{"formula": "Co5Os3", "sg": "Cmmm", "xc": "DFT-r2SCAN", "formation energy per atom [eV/atom]": 0.3}
{"formula": "orthorhombic CaTiO₃", "sg": "Pnma", "case": "(120)-oriented surface", "xc": "DFT-r2SCAN", "γ_surf [J/m^2]": 1.3}
{"formula": "half-Heusler TaFeSb", "xc": "AMSET without the carriers' screening of phonons (r2SCAN's bands fitted to HSE06's, with spin-orbit coupling)", "ratio of POP to total scattering rate for holes in the pristine crystal at T = 600 K [%]": 93, "AMSET p-type PF_best/PF_worst at 600 K and the optimal doping for the best axis": 1.0, "maximum p-type power factor along the best axis at 600 K from AMSET [μW/(cm K²)]": 82.6, "electrical conductivity σ computed with AMSET for 10¹⁹ cm⁻³ hole doping at 600 K [S/cm]": 35, "AMSET-calculated mobility at 600 K for a hole concentration of 10¹⁹ cm⁻³ [cm²/(V s)]": 22}
{"formula": "YTiSbO₆", "sg": "P312", "xc": "r2SCANh", "total (electronic + ionic) dielectric constant": 19}
{"formula": "Zr₂Zn₂Al", "sg": "I4/mmm", "xc": "G0W0 from r2SCAN", "G0W0 electron lifetime at 2 eV [fs]": 6.5, "inelastic mean free path of electrons at 2 eV from one-shot GW [nm]": 3.9, "inelastic mean free path of electrons at 5 eV from one-shot GW [nm]": 1.0, "inelastic lifetime τ of 2 eV holes in the G0W0 approximation [fs]": 4.8, "inelastic scattering length of holes at 2 eV in the G0W0 approximation [nm]": 2.1}
{"formula": "CsNO₃", "sg": "Pmmn", "expt.": "CsNO3 (P31): density 3.635 g/cm³ (X-ray)", "xc": "DFT-r2SCAN", "theoretical density [g/cm^3]": 3.69, "decomposition energy (negative if stable) [meV/atom]": -142, "cohesive energy per atom [eV/atom]": 3.87}
{"formula": "CsSmSe₄", "sg": "P4/nbm", "xc": "DFT-HSE06", "remark": "4f levels left out", "calculated electronic band gap [eV]": 1.3}
{"formula": "AgCd₂GaSe₂S₂", "sg": "Cm", "xc": "r2SCAN+rVV10", "formation energy per atom [eV/atom]": -0.6}
{"formula": "InZr2Se4", "sg": "P2/m", "xc": "r2SCAN+rVV10", "theoretical density [g/cm^3]": 5.22, "decomposition energy (negative if stable) [meV/atom]": 40, "cohesive energy per atom [eV/atom]": 4.94, "DOS(EF) [per eV per atom]": 0.36}
{"formula": "AgZn2InS4", "sg": "I-42m", "xc": "AMSET without the carriers' screening of phonons (r2SCAN's bands fitted to HSE06's, with spin-orbit coupling)", "relative contribution of polar optical phonons to electron scattering in the pure crystal at 600 K [%]": 96, "thermoelectric power factor (PF) anisotropy ratio, best/worst axis, with electron doping optimised for the best axis (AMSET, T = 600 K)": 1.0, "AMSET-calculated best-axis power factor (PF) at 600 K, maximized over electron concentration [μW/(cm K²)]": 4.0, "electrical conductivity at an electron concentration of 10¹⁹ cm⁻³ and 600 K (AMSET) [S/cm]": 112, "electron mobility at n = 10¹⁹ cm⁻³ and 600 K (AMSET) [cm²/(V s)]": 70}
{"formula": "Tl2Mn3F8", "sg": "C2/m", "xc": "DFT-HSE06", "birefringence Δn (λ = 193 nm, HSE06 bands)": 0.182, "HSE06 refractive index at 193 nm": 1.88}
{"formula": "Li₂BeI₄", "sg": "Pnma", "case": "(201)-oriented surface", "xc": "r2SCAN+rVV10", "γ_surf [J/m^2]": 0.2}
{"formula": "Y₂Ni₂In", "sg": "Cmmm", "xc": "DFT-r2SCAN", "lowest principal value of ρe-ph at 300 K from r2SCAN with any correction for spin-orbit interaction [μΩ·cm]": 11.79}
{"formula": "Pb₃Dy₁₄S₂₄", "sg": "C2", "xc": "HSE06, of the electrons alone, at long wavelengths", "birefringence Δn": 0.030, "refractive index": 2.758}
{"formula": "Sc₂RuZn₃", "sg": "P6₃/mmc", "case": "(11-20)-oriented surface", "xc": "DFT-r2SCAN", "work function φ [eV]": 4.0}
{"formula": "Fe8Co2Ga", "sg": "C2/m", "case": "(51-1) surface", "xc": "DFT-r2SCAN", "γ_surf [J/m^2]": 2.4}
{"formula": "GeTeSe", "sg": "P2₁/c", "xc": "Boltzmann equation in r2SCAN+D4", "proportion of κL due to wave-like phonon tunnelling at 300 K (Boltzmann equation, r2SCAN) [%]": 10.00, "average κL at 300 K (BTE, r2SCAN) [W m-1 K-1]": 0.74, "mean phonon Γ/ω (r2SCAN+vdW, 300 K) [%]": 2.3, "smallest principal value of the lattice thermal conductivity tensor at 300 K from the Boltzmann transport equation with r²SCAN [W m-1 K-1]": 0.39, "κL,max/κL,min (r2SCAN+vdW, 300 K)": 2.84}
{"formula": "Sc₂AgSi₂", "sg": "P4/mbm", "xc": "r2SCAN+rVV10", "volume [Å³/atom]": 18}
{"formula": "Ca2ZnGe2O7", "sg": "P-421m", "xc": "DFT-r2SCAN", "theoretical density [g/cm^3]": 4.10, "decomposition energy (negative if stable) [meV/atom]": 29, "cohesive energy per atom [eV/atom]": 5.13}
{"formula": "chalcopyrite MgSiP₂", "expt.": "band gap 2.34 eV (chalcopyrite, UV-vis-NIR transmittance)", "xc": "DFT-HSE06", "calculated electronic band gap [eV]": 2.0}
{"formula": "Sc₂MgO", "sg": "R-3m", "xc": "r2SCAN+rVV10", "magnetic moment per atom [Bohr magnetons per atom]": 0.0}
{"formula": "ordered Mg₀.₂₅Hg₀.₇₅Se", "sg": "P-43m", "xc": "G0W0 from r2SCAN (with r2SCAN's spin-orbit coupling added)", "calculated Eg^dir (G0W0+SOC) [eV]": 0.59, "calculated ΔEg (direct minus fundamental, SOC-corrected G0W0) [eV]": 0.00}
{"formula": "ordered Mg₀.₅Cd₀.₅O", "sg": "R-3m", "xc": "DFT-r2SCAN", "smallest principal value of the conduction-band effective mass tensor [m0]": 0.24, "maximum directional electron effective mass [m0]": 0.27, "energy of the next band above the CBM at the same k-point, relative to the CBM [eV]": 4.78, "minimum energy separation to the next conduction band for states near the CBM [eV]": 4.69, "magnitude of the exchange splitting of the conduction band edge [eV]": 0.00, "effective hole mass mh* along the direction of smallest mass [m0]": 0.78}
{"formula": "Y₅Ge₃C", "sg": "P6₃/mcm", "xc": "DFT-r2SCAN", "volume [Å³/atom]": 23}